First-principles data

formula	symmetry	system	method	result	measured
(10-11)-oriented barium manganese arsenide surface	P-3m1	-	r2SCAN	ionization potential 3.23 eV	-
Ba4Pt3O9	P1	start: r²SCAN	GW (G0W0@r2SCAN)	calculated Eg 3.81 eV	-
Ni3O2(BO3)	Pbam	-	r2SCAN+U	elastic shear modulus 76 GPa; Young's modulus of elasticity 200 GPa	-
β-copper(II) orthovanadate	-	-	r2SCAN+U	theoretical density 4.68 g/cc; signed distance to the hull of all other phases (positive above) -3 meV/atom	Cu3V2O8 (mcbirneyite, P-1): density 4.5 g/cm³ (calculated from X-ray cell)
(02-21)-oriented Sr2Mg16In surface	R3m	-	r2SCAN	specific surface energy 0.77 J m⁻²	-
SrSiN2	P2_1/c	-	HSE06	calculated Eg 4.08 eV	band gap 4.2 eV (powder, diffuse reflectance)
AgBi2Se3Cl	P2_1/m	-	perturbation theory (r2SCAN)	ε∞ (AMSET input) 13.2	-
InHf4N3	R3m	-	r2SCAN	phonon-limited resistivity at 300 K along the most conductive direction (r2SCAN) 38.22 uOhm cm; resistivity anisotropy ρ_max/ρ_min (r2SCAN) 1.48; ρph(77 K) from Ziman's formula with r2SCAN 5.77 uOhm cm; r2SCAN phonon-limited TCR at 300 K 0.404 % per K; Drude mean free time of electrons at 300 K from the r2SCAN functional 13.1 fs; r2SCAN plasma frequency 2.95 eV	-
double perovskite barium magnesium tungstate	Fm-3m	-	MPB, on r2SCAN with the gap of HSE06	shortest wavelength with anomalous dispersion in a waveguide 637 nm	-
beta-dirubidium oxalate	-	-	r2SCAN	theoretical density 3.35 g/cc; signed distance to the hull of all other phases (positive above) 29 meV/atom; cohesion energy 5.18 eV per atom	-
Cs6RbS	C2/c	-	r2SCAN	λep⟨(ħω)²⟩ with the r²SCAN functional 5 meV²; Allen-Dynes logarithmic average frequency ωln calculated with the r2SCAN functional 3.1 meV	-
Zr11VO24	P1	-	r2SCAN	maximum longitudinal piezoelectric strain coefficient 2.3 pC/N; piezoelectric coefficient e33 along the direction of its maximum 0.47 C/m²; maximum effective transverse piezoelectric coefficient e31,f 0.37 C/m²; hydrostatic piezoelectric charge coefficient 1.1 pC/N; max. piezoelectric shear coefficient d_shear 3.7 pC/N	-